| Compound | Space group | Case | Functional | Remark | Result | experiment |
|---|---|---|---|---|---|---|
| BaPbLu$_{4}$O$_{8}$ | Amm2 | -1.5% biaxial strain in the (001) plane | MS0 | - | calculated smallest direct gap 3.264 eV | - |
| Ra$_{2}$ScBiO$_{6}$ | Fm$\bar{3}$m | - | r2SCANh+SOC | - | calculated smallest direct gap 3.060 eV | - |
| zirconium disulphide | R$\bar{3}$m | -1.5% biaxial strain in the (0001) plane | GW (G0W0@r2SCAN) | - | calculated smallest direct gap 2.707 eV | - |
| Sr$_{4}$GeS$_{5}$ | I4 | at 4 GPa | DFT (PBEsol) | - | calculated smallest direct gap 2.293 eV | - |
| InAlSe$_{3}$ | Cc | - | hybrid DFT (HSE06) | - | calculated smallest direct gap 2.171 eV | - |
| CdBe$_{3}$Te$_{4}$ | R3m | - | hybrid DFT (HSE06) | - | calculated smallest direct gap 2.560 eV | - |
| ZrSn2S3Se3 | P3m1 | - | HSE06+D3(BJ) | - | calculated smallest direct gap 1.669 eV; hole mass (harmonic mean over directions) 0.272 m_e | - |
| CuAgGa$_{2}$Br$_{8}$ | C2 | - | DFT (LDA) | - | calculated smallest direct gap 1.549 eV | - |
| YGeTe$_{3}$ | P$\bar{3}$1m | - | HSE06+D3(BJ) | - | calculated smallest direct gap 1.274 eV; hole mass (harmonic mean over directions) 0.381 m_e | - |
| Sn2SiSe6 | R-3 | - | CAM-B3LYP | - | calculated smallest direct gap 3.797 eV | - |
| post-perovskite MgGeO3 | Cmcm | +1% biaxial strain in the (100) plane | HSE12 | - | calculated smallest direct gap 5.149 eV | unstrained MgGeO3 (Pbca): optical gap 5.68 eV (polycrystal, 295 K, diffuse reflectance) |
| NbPtGa | F$\bar{4}$3m | +2% uniaxial strain along [001] | hybrid DFT (HSE06) | - | calculated smallest direct gap 0.932 eV | - |
| ordered Mg$_{0.5}$Zn$_{0.5}$O | P4/mmm | at 15 GPa | DD-r2SCANH | - | calculated smallest direct gap 6.611 eV | Mg0.5Zn0.5O (alloy, P63mc): band gap 4.5 eV (film) |
| Ba$_{2}$InO$_{3}$F | P4/nmm | -1% biaxial strain in the (001) plane | DD-PBE0 | - | calculated smallest direct gap 5.541 eV | - |
| SbPTeSe$_{2}$ | Cm | - | r2SCAN+D3(BJ) | doubtful: the gap is so narrow that the bands may be crossed or inverted | calculated smallest direct gap 0.200 eV | - |
| Ba$_{2}$Ca$_{2}$As$_{2}$O | I4/mmm | - | vdW-DF-cx | - | calculated smallest direct gap 0.538 eV | - |
| TlTeS | P1 | +0.75% biaxial strain in the (001) plane | DFT (r2SCAN) | - | calculated smallest direct gap 1.155 eV | - |
| Ga3NP2 | I-4m2 | -3% uniaxial strain along [001], other dimensions held | revPBE0 | - | calculated smallest direct gap 1.992 eV | - |
| GaBNAs | P$\bar{6}$m2 | at 0.5 GPa | rev-vdW-DF2 | - | calculated smallest direct gap 0.356 eV | - |
| PbMg$_{4}$Te$_{2}$Se$_{3}$ | Cm | - | hybrid DFT (HSE06) | - | calculated smallest direct gap 2.766 eV | - |
| scandium orthoaluminate | R$\bar{3}$ | - | B1WC | - | calculated smallest direct gap 6.161 eV | - |
| trihafnium tetranitride | C2/m | - | r2SCAN0 | - | calculated smallest direct gap 2.862 eV | Hf3N4 (cubic Th3P4 type, I-43d): band gap 1.8 eV (nearly direct; spectroscopy combined with theory, soft X-ray spectroscopy) |
| Na$_{2}$ZnSiS$_{2}$Se$_{2}$ | Fmm2 | +1.2% biaxial strain in the (010) plane | WC | - | calculated smallest direct gap 1.434 eV | - |
| KRbTl2O2 | Cm | - | DFT (PBEsol) | - | calculated smallest direct gap 1.661 eV | - |
| AlPS3Se | P1 | - | DFT (r2SCAN) | - | calculated smallest direct gap 2.533 eV | - |
| ScAlN2 | P4/mmm | - | DD-r2SCANH | - | calculated smallest direct gap 1.789 eV | - |
| Sc$_{5}$AuS$_{8}$ | F$\bar{4}$3m | - | hybrid DFT (HSE06) | - | calculated smallest direct gap 1.831 eV | - |
| cubic zinc monoselenide | - | -1.5% uniaxial strain along [001] | GW (G0W0@HSE06) | - | calculated smallest direct gap 2.885 eV | unstrained ZnSe (F-43m): band gap 2.7 eV (bulk) |
| SrSbNO2 | Ima2 | - | evGW@r2SCAN | - | calculated smallest direct gap 1.972 eV | - |
| hexagonal boron nitride | - | -1.5% uniaxial strain along [1-100] | GW (G0W0@r2SCAN) | - | calculated smallest direct gap 6.604 eV | BN (hexagonal layered, P63/mmc): smallest direct gap 6.36 eV (film, 300 K, photocurrent excitation spectroscopy) |
| ordered Cd$_{0.8}$Hg$_{0.2}$S | R3m | at 8 GPa | AM05 | - | calculated smallest direct gap 0.998 eV | - |
| ordered Si$_{1.5}$Ge$_{1.5}$N$_{4}$ | R$\bar{3}$m | - | HISS+SOC | - | calculated smallest direct gap 5.056 eV; hole mass (harmonic mean over directions) 0.747 m_e; shear modulus (Hill average) 242.2 GPa; Young's modulus (Hill average) 579.9 GPa; elastic constant C11 691.9 GPa; elastic constant C12 157.2 GPa | - |